First-principles data

When BeGa (No. 187) (under 8 GPa pressure) is calculated with r2SCAN+D3(BJ), the DOS within ~0.2 eV of E_F is 0.301 states/eV per atom.
When wurtzite ZnSe (biaxial ε_∥ = +3%, (0001) plane) is calculated with WC, the hole conductivity effective mass (directional harmonic mean) is 0.182 m_0. Experimentally, unstrained ZnSe (zincblende, F-43m) has a hole mass of 0.6 m_e (300 K).
We ran GW (G0W0@PBE) on wurtzite AlN (biaxial ε_∥ = +0.5%, (10-10) plane) and found that its computed minimum vertical band gap is 5.572 eV. When unstrained AlN (adamantine, P63mc) is measured, the band gap is 6.2 eV (300 K).
When TaMo3S5Te3 (Pm) (-1.2% biaxial strain in the (001) plane) is calculated with PBE+D3(BJ), the DOS within ~0.4 eV of E_F is 0.287 states/eV per atom, the strain energy is 3.982 meV atom⁻¹ and the average in-plane normal stress (+ tensile, − compressive) is -2.610 GPa.
We ran HSE06@PBE on fergusonite YNbO4 (No. 15) (-2.4% [100] uniaxial strain) and found that its computed band gap is 5.44 eV. Experiment gives YNbO4 (C2/c) an optical gap of 4.4 eV (at an unstated temperature, from Tauc plots of transmittance, on a single crystal).
We ran PBE+D3(BJ) on ordered W0.5Mo0.5Te2 (No. 31) (biaxial ε_∥ = +0.5%, (001) plane) and found that its mean atomic volume is 24.6 Å³ per atom.
When ordered In0.5Ga0.5P (No. 156) is calculated with LDA, the minimum optical phonon frequency ω_min at the Γ point (imaginary modes negative) is 59.64 cm^-1.
We ran r2SCAN on a free-standing 2D crystal of ordered W0.5Mo0.5Se2 and found that its CBM depth below vacuum is 5.16 eV.
We ran PBE on KScZr2O6 (No. 25) and found that its computed band gap is 2.98 eV.
We ran r2SCAN on MgHf2O5 (No. 63) and found that its mass density is 7.315 g/cm3, its mean nearest-neighbour (NN) spacing is 2.008 Å, its a-axis length is 3.939 Å, its unit-cell edge length b is 10.26 Å, its lattice parameter c is 10.36 Å and its ⟨d⟩ from the Hf site to its 6 NNs is 2.082 Å.
When chalcopyrite ZnGeAs2 (No. 122) is calculated with PBEsol, the a-axis length is 5.661 Å, the lattice parameter c is 11.20 Å, the mass density is 5.327 g/cm3, the mean nearest-neighbour (NN) spacing is 2.441 Å and the minimum pair distance r_min around Zn sites is 2.439 Å. When it is measured, a = 5.672, c = 11.153 Å (chalcopyrite, 298 K) and the density is 5.32 g/cm³ (chalcopyrite).
When WSn2S6 (P-3m1) is calculated with r2SCAN (remark: doubtful: it includes the strain energy of another functional's geometry), the ΔE_f is -0.47 eV/atom.
When Hf2PtZn (P4mm) is calculated with revPBE, the mean atomic volume is 18.6 Å³ per atom.
We ran PBE+D3(BJ) on ZrMoS4 (P-6m2) and found that its ΔE_f is -1.17 eV/atom.
We ran SevenNet-l3i5 (machine-learned potential) on Mg6AlSn (P-6m2) (+0.75% biaxial strain in the (11-20) plane) and found that its mean atomic volume is 22.0 Å³ per atom.
We ran LDA on Co2HfSi2 (I4/mmm) (remark: without LO-TO splitting) and found that its top zone-centre optical mode is 549 cm^-1.